DFT results

| Compound | Space group | System | Method | Remark | Result | experiment |
|---|---|---|---|---|---|---|
| MnZnO2 | Pmc21 | - | SCAN | - | largest spin moment on one atom 4.472 μB | - |
| cubic LiAgGa2 | Fm-3m | - | DFT (PBEsol) | doubtful | mean Fermi velocity 11.58 10⁵ m/s | - |
| monoclinic Li5AgCl6 | C2/m | -1% biaxial strain in the (010) plane | DFT-LDA | - | calculated smallest direct gap 3.578 eV | - |
| Ag2AuSn | Pm | - | r2SCAN meta-GGA | - | calculated band gap 0.00 eV | - |
| MoSeS | P-3m1 | - | r2SCAN+D3(BJ) | - | calculated smallest direct gap 0.839 eV | - |
| ZrSSe | - | sheet, +1% biaxial strain in its plane | GFN1-xTB (tight binding) | - | mean electron mass 1.15 electron masses | - |
| trigonal PdSTe | P3m1 | - | PBE+D3(BJ) | - | density of states within about 0.2 eV of the Fermi level 0.419 states/eV per atom; Drude plasma energy (mean over directions) 4.821 eV; Drude plasma energy (in the basal plane) 5.032 eV; Drude plasma energy (along c) 4.370 eV; resistivity times mean free path, ρλ (mean over directions) 14.28 10⁻¹⁶ Ω m²; resistivity times mean free path, ρλ (in the basal plane) 13.38 10⁻¹⁶ Ω m² | - |
| monoclinic Ti2WMoSi4 | Pm | +3% biaxial strain in the (001) plane | SCAN | - | density of states within about 0.2 eV of the Fermi level 0.373 states/eV per atom | - |
| tetragonal TaTiRu2 | P4/mmm | -3% biaxial strain in the (100) plane | DFT-LDA | - | volume 14.3 Å³ per atom | - |
| tetragonal La2CrO4 | I4/mmm | - | DFT (PBE) | - | calculated band gap 0.00 eV | - |
| BaSrRu2O6 | Amm2 | - | DFT (PBE) | doubtful: it includes the strain energy of another functional's geometry | energy of formation -1.68 eV per atom | - |
| trigonal Mo2SSe2Te | P3m1 | at 2 GPa | DFT-LDA | - | calculated band gap 0.30 eV | - |
| Y2HfTiO7 | Cm | -0.5% biaxial strain in the (100) plane | DFT (PBEsol) | - | hole mass (harmonic mean over directions) 1.528 m_e; energy relative to the unstrained cell 0.355 meV/atom; mean in-plane stress, positive in tension -0.568 GPa | - |
| orthorhombic KBiHf2O6 | Amm2 | at 5 GPa | HSEsol | - | calculated band gap 5.02 eV | - |
| tetragonal bismuth scandate | P4mm | - | MACE-MPA-0 (machine-learned potential) | - | volume 15.3 Å³ per atom | BiScO3 (C2): volume 13.73 Å³/atom (diffraction) |
| tetragonal MnNiCo6 | P4/mmm | - | MEAM (force field) | - | lowest optical phonon at the zone centre (negative if imaginary) 140.3 cm⁻¹ | - |